Simulation summary

| Formula | Symmetry | System | lab value | Theory | Remark | Result |
|---|---|---|---|---|---|---|
| BaTeO3 | R3m | - | - | r2SCAN+rVV10, averaged at 300 K | - | mean hole mass 1.20 mₑ |
| hexagonal Ir₂B | P6₃/mmc | - | - | r2SCAN | - | share of sunlight that a flat surface absorbs 33 %; plasmonic quality −ε1/ε2 at 633 nm 0.01; reflectance at 633 nm 56 %; transmittance of daylight through a film 10 nm thick 18 %; contrast of the reflectance between polarisations at 633 nm 16 points; mean ε2 of the transitions between bands from 800 to 2500 nm 25.6 |
| rock salt LaP | Fm-3m | - | - | HSE06 | - | calculated least direct gap 0.49 eV |
| orthorhombic Tl₂GeCl₄ | Aea2 | - | - | DD-r2SCANH with spin-orbit coupling | - | calculated band gap 4.37 eV |
| AuTe2Br | Cmcm | - | - | rev-vdW-DF2 | - | formation energy -0.20 eV per atom |
| cubic Os₂NbSc | Fm-3m | - | - | PBEsol | - | phonon-limited resistivity at 300 K 5.4 μΩ cm |
| CdGa2Te4 | I-42m | - | - | r2SCAN+rVV10 | - | calculated least direct gap 0.83 eV |
| PdZn2 | Pnma | - | - | LDA | - | magnetic moment 0.00 μB per atom |
| hexagonal PtZr₆Sb₂ | P-62m | - | - | PBEsol with the coupling to phonons | - | Sommerfeld coefficient γ 20.44 mJ/(mol K²) |
| tetragonal NbOCl₃ | P-42₁m | - | - | r2SCAN+rVV10 | - | lowest optical vibration 26 cm⁻¹; highest vibration at Γ, with the longitudinal shift 869 cm⁻¹ |
| orthorhombic LuLiO₂ | Pnma | - | - | r2SCAN | - | static dielectric constant 14.0 |
| cubic In₂ScNaF₆ | Fm-3m | - | - | HSE06 | - | calculated least direct gap 4.20 eV |
| tetragonal CdSrBa | I4mm | - | - | r2SCAN | - | density 4.28 g/cm³; cohesive energy 1.88 eV/atom |
| CuZnAsSe4 | I-4 | - | - | r2SCAN+rVV10 | - | magnetic moment 0.00 μB per atom |
| cubic LaNaS₂ | Fd-3m | - | - | r2SCAN, at 300 K with vibrations | - | volume at 300 K with vibrations by r2SCAN 26.29 Å³ per atom |
| trigonal Al₃Cu₂ | P-3m1 | - | - | PBEsol | - | phonon-limited resistivity at 300 K along the best direction 6.92 μΩ cm; ratio of the highest to the lowest resistivity by direction 1.25; phonon-limited resistivity at 77 K by Ziman's formula 0.97 μΩ cm; rise of the phonon-limited resistivity with temperature at 300 K 0.38 % per K; Drude lifetime of the electrons at 300 K 17.6 fs; plasma energy in PBEsol 6.13 eV |
| monoclinic RbInC₂O₆ | C2/c | - | - | HSE06 | - | calculated band gap 5.53 eV |
| Cs2SiAs2 | Ibam | - | - | r2SCAN+rVV10 | - | magnetic moment 0.00 μB per atom |
| orthorhombic SnMn₂S₄ | Cmmm | - | - | r2SCAN+rVV10 | - | formation energy -0.85 eV per atom |
| hexagonal ThLiSi | P-62m | - | - | r2SCAN | the magnetic order is undecided | largest atomic moment 0.10 μB; magnetisation 0.05 T; size of the spin polarisation at Fermi level 17 %; lead of parallel spins over the best other order 2 meV per magnetic atom |
| cubic LaH₂ | - | - | LaH2 (Fm-3m): plasma energy 3.88 eV (film, ellipsometry) | PBEsol | - | phonon-limited resistivity at 300 K along the best direction 15.92 μΩ cm; ratio of the highest to the lowest resistivity by direction 1.00; phonon-limited resistivity at 77 K by Ziman's formula 2.79 μΩ cm; rise of the phonon-limited resistivity with temperature at 300 K 0.39 % per K; Drude lifetime of the electrons at 300 K 19.8 fs; plasma energy in PBEsol 3.94 eV |
| orthorhombic PdNa₂S₂ | Cmc2₁ | - | - | r2SCAN | - | volume 19.9 Å³ per atom |
| orthorhombic CoLiF₄ | Cmmm | spin polarization neglected | - | r2SCAN+U | - | density 3.95 g/cm³ |
| Cs2AgNbTe4 | Fddd | - | - | r2SCAN+rVV10 | - | static dielectric constant 7.7 |
| tetragonal TiAlCsO₄ | I-4 | - | - | r2SCAN+rVV10 | - | volume 19.6 Å³ per atom |
| NaLi2NbSe4 | C2 | - | - | r2SCAN+rVV10 | - | density 4.27 g/cm³; energy above competing phases 26 meV/atom; cohesive energy 3.90 eV/atom |
| rhombohedral Li₂SbAsTe₄ | R-3m | - | - | r2SCAN+rVV10 | - | formation energy -0.44 eV per atom |
| rhombohedral BaKI₃ | R3c | - | - | r2SCAN+rVV10 | - | volume 50.8 Å³ per atom |
| hexagonal AuNaK₆Se₃ | P6₃mc | element: K | - | r2SCAN+rVV10, harmonic | - | lowest optical phonon at Γ (negative if imaginary) by r2SCAN 35 cm⁻¹; highest phonon at Γ without the LO shift by r2SCAN 237 cm⁻¹; lowest phonon among the waves that double the cell (negative if imaginary) by r2SCAN 18 cm⁻¹; most imaginary phonon (negative, or 0 if there is none) by r2SCAN 0 cm⁻¹; top of the phonon spectrum by r2SCAN 242 cm⁻¹; mean phonon frequency by r2SCAN 103 cm⁻¹ |
| Heusler Ni₂MgSb | - | element: Sb | - | PBEsol, harmonic | - | lowest optical phonon at Γ (negative if imaginary) by PBEsol 109 cm⁻¹; highest phonon at Γ without the LO shift by PBEsol 284 cm⁻¹; lowest phonon among the waves that double the cell (negative if imaginary) by PBEsol 45 cm⁻¹; most imaginary phonon (negative, or 0 if there is none) by PBEsol 0 cm⁻¹; top of the phonon spectrum by PBEsol 292 cm⁻¹; mean phonon frequency by PBEsol 159 cm⁻¹ |
| tetragonal Cu₂SrO₂ | I4₁/amd | - | - | r2SCAN+rVV10 | - | hole mass in the heaviest direction 5.20 mₑ; holes' distance to the next band at their edge 0.00 eV; electrons' least distance to the next band, among the states near their edge 0.09 eV; holes' least distance to the next band, among the states near their edge 0.00 eV; distance from the electrons' edge to the other spin's 0.00 eV; distance from the holes' edge to the other spin's 0.00 eV |
| orthorhombic Ba₂SiO₄ | - | temperature: 300 | - | r2SCAN | - | lattice thermal conductivity in its best direction at 300 K by the Boltzmann equation in r2SCAN 1.23 W/(m K); mean lattice thermal conductivity with one isotope of each element at 300 K by the Boltzmann equation in r2SCAN 1.14 W/(m K); share of the heat-carrying phonons' scattering that is by four-phonon collisions at 300 K by the Boltzmann equation in r2SCAN 21 %; free path beyond which half of the heat is carried at 300 K by the Boltzmann equation in r2SCAN 9.9 nm |